Calculated properties

| Compound | Symmetry | Case | Method | Atomic volume [Å³/atom] | observed |
|---|---|---|---|---|---|
| SeO2 | P212121 | at 2 GPa | rev-vdW-DF2 | 13.5 | SeO2 (P42/mbc) at ambient pressure: volume 14.65 Å³/atom (173 K, diffraction) |
| Mg2Ir2Ga3 | C2/m | +2.4% biaxial strain in the (001) plane | r²SCAN | 17.3 | - |
| C<sub>8</sub>H<sub>9</sub>IN<sub>2</sub>O<sub>3</sub> | P-1, triclinic | - | rVV10 | 11.0 | - |
| Lu<sub>2</sub>NBi | P4/nmm, tetragonal | at a pressure of 2 GPa | PET-OMat-S (machine-learned potential) | 21.6 | - |
| V2Sn3Te10 | C2/m | - | r2SCAN+D3(BJ) | 29.4 | - |
| In<sub>3</sub>PSb<sub>2</sub> | P4/mmm, tetragonal | - | r²SCAN | 24.8 | - |
| AlCrF<sub>6</sub> | Fm-3m, cubic | - | HSE | 12.7 | - |
| Ga7P2N4Sb | R3m | - | PET-OMAD-S (machine-learned potential) | 15.7 | - |